{"compound": "NaCl-type barium oxide", "system": "ε_biax = +1.2% in the (001) plane", "method": "DFT (LDA)", "remark": "without LO-TO splitting", "top zone-centre optical mode [1/cm]": 139, "experimental value": "unstrained BaO (Fm-3m): highest zone-centre phonon = 146 cm⁻¹ (infrared TO mode)"}
{"compound": "Na2TaBiO6", "space_group": "No. 146", "system": "ε_biax = -0.8% in the (10-10) plane", "method": "DFT-PBEsol", "remark": "without LO-TO splitting", "top zone-centre optical mode [1/cm]": 812}
{"compound": "MnCo3Ga4", "space_group": "No. 123", "system": "under uniaxial strain of +2% in the [001] direction", "method": "PET-OMat-S (machine-learned potential)", "remark": "doubtful: it relaxed to a cell whose proportions differ from the given one's by over 8%; without LO-TO splitting", "top zone-centre optical mode [1/cm]": 245}
{"compound": "Nb2Ti2CN2", "space_group": "No. 44", "method": "DFT-PBEsol", "remark": "without LO-TO splitting", "top zone-centre optical mode [1/cm]": 731}
{"compound": "Rb6Te2SeS", "space_group": "No. 143", "method": "DFT-r2SCAN", "remark": "without LO-TO splitting", "top zone-centre optical mode [1/cm]": 361}
{"compound": "MgRh5", "space_group": "No. 155", "system": "at 3 GPa", "method": "DFT-PBEsol", "remark": "without LO-TO splitting", "top zone-centre optical mode [1/cm]": 342}
{"compound": "Co6Zn3Si2Ge", "space_group": "No. 65", "system": "ε_biax = +1% in the (001) plane", "method": "SevenNet-0 (machine-learned potential)", "remark": "without LO-TO splitting", "top zone-centre optical mode [1/cm]": 347}
{"compound": "BaNiZnH6", "space_group": "No. 187", "method": "DFT-PBEsol", "remark": "without LO-TO splitting", "top zone-centre optical mode [1/cm]": 1486}
{"compound": "Mg3N2 (magnesium nitride)", "space_group": "No. 194", "method": "DFT-r2SCAN", "remark": "without LO-TO splitting", "top zone-centre optical mode [1/cm]": 688}
{"compound": "SnGe6Si", "space_group": "No. 156", "method": "DFT-PBEsol", "remark": "without LO-TO splitting", "top zone-centre optical mode [1/cm]": 359}
{"compound": "HfPtTi2S8", "space_group": "P3m1", "method": "rVV10", "remark": "without LO-TO splitting", "top zone-centre optical mode [1/cm]": 342}
{"compound": "Ca2Pd3Si", "space_group": "No. 166", "method": "HISS", "remark": "without LO-TO splitting", "top zone-centre optical mode [1/cm]": 262}